Q: What does r2SCAN meta-GGA give for Zn3HgSe4 (space group P-43m)?
A: The theoretical energy gap is 1.1 eV.

Q: What does HSEsol give for Sc3AlN4 (space group I4/mmm) (+0.5% biaxial strain in the (001) plane)?
A: The theoretical energy gap is 1.3 eV.

Experimentally, Sr2GeSe4 (Ama2) has a band gap of 2.0 eV (optical).
Q: What does GLLB-SC give for Sr2GeSe4 (space group Ama2)?
A: The theoretical energy gap is 3.2 eV.

Q: What does OFR2 give for CoNi3Te8 (space group R-3)?
A: The theoretical energy gap is 0.0 eV.

Q: What does LC-ωPBE give for antifluorite Li2Te (space group Fm-3m) (-1% biaxial strain in the (001) plane)?
A: The theoretical energy gap is 7.3 eV.

Task: estimate the HSE06+D3(BJ) result for Al2Si (space group P-3m1).
Answer: theoretical energy gap 0.0 eV

Task: estimate the HSE06 hybrid DFT result for Ag2HgGeTe4 (space group I-42m).
Answer: theoretical energy gap 0.2 eV

Task: estimate the HSE06 hybrid DFT result for MgCdSn2P2As2 (space group P1) (-1.5% uniaxial strain along [100]).
Answer: theoretical energy gap 1.3 eV

Q: What does HSEsol+SOC give for TiPtPd2 (space group P4/mmm)?
A: The theoretical energy gap is 0.0 eV.

Q: What does vdW-DF3-opt1 give for Au3Pd (space group P63/mmc)?
A: The theoretical energy gap is 0.0 eV.

Task: estimate the HISS result for AgAu2TeSe3Br (space group Cm).
Answer: theoretical energy gap 1.9 eV

Q: What does HSE06 hybrid DFT give for TiGe3C4 (space group P3m1)?
A: The theoretical energy gap is 1.4 eV.

Task: estimate the AM05 result for SrPb5Te6 (space group C2/m) (external pressure of 4.5 GPa).
Answer: theoretical energy gap 0.9 eV

Q: What does HSE06 hybrid DFT give for Rb2CaF4 (space group I4/mmm)?
A: The theoretical energy gap is 7.9 eV.

Q: What does MN12-L give for β-MoSi2 (space group P6_222) (strained +1.8% in shear between [1-100] and [0001])?
A: The theoretical energy gap is 0.2 eV.

Task: estimate the r2SCAN meta-GGA result for LaRhGa6 (space group P4/mmm).
Answer: theoretical energy gap 0.0 eV

Q: What does r2SCAN meta-GGA give for NbTiGe (space group P-62m)?
A: The theoretical energy gap is 0.0 eV.

Task: estimate the r²SCAN+SOC result for Mg3Pt2ZnGa3 (space group P-62m).
Answer: theoretical energy gap 0.0 eV

Task: estimate the HSE06 hybrid DFT result for Sn2TiS5Se (space group Cm).
Answer: theoretical energy gap 1.0 eV

Q: What does HSE06 hybrid DFT give for Sn3Ge4C3 (space group Cm)?
A: The theoretical energy gap is 0.0 eV.

Q: What does r2SCAN meta-GGA give for WCu4 (space group C2/m)?
A: The theoretical energy gap is 0.0 eV.

Task: estimate the DFT-LDA result for ScAl3N4 (space group Pm) (ε_biax = +2% in the (100) plane).
Answer: theoretical energy gap 3.4 eV

Q: What does DD-RSH-CAM give for CdCN2 (space group R-3m)?
A: The theoretical energy gap is 4.4 eV.

In experiments on CdSiAs2 (I-42d), the band gap is 1.55 eV (chalcopyrite, at Γ).
Q: What does revM11 give for chalcopyrite CdSiAs2?
A: The theoretical energy gap is 5.3 eV.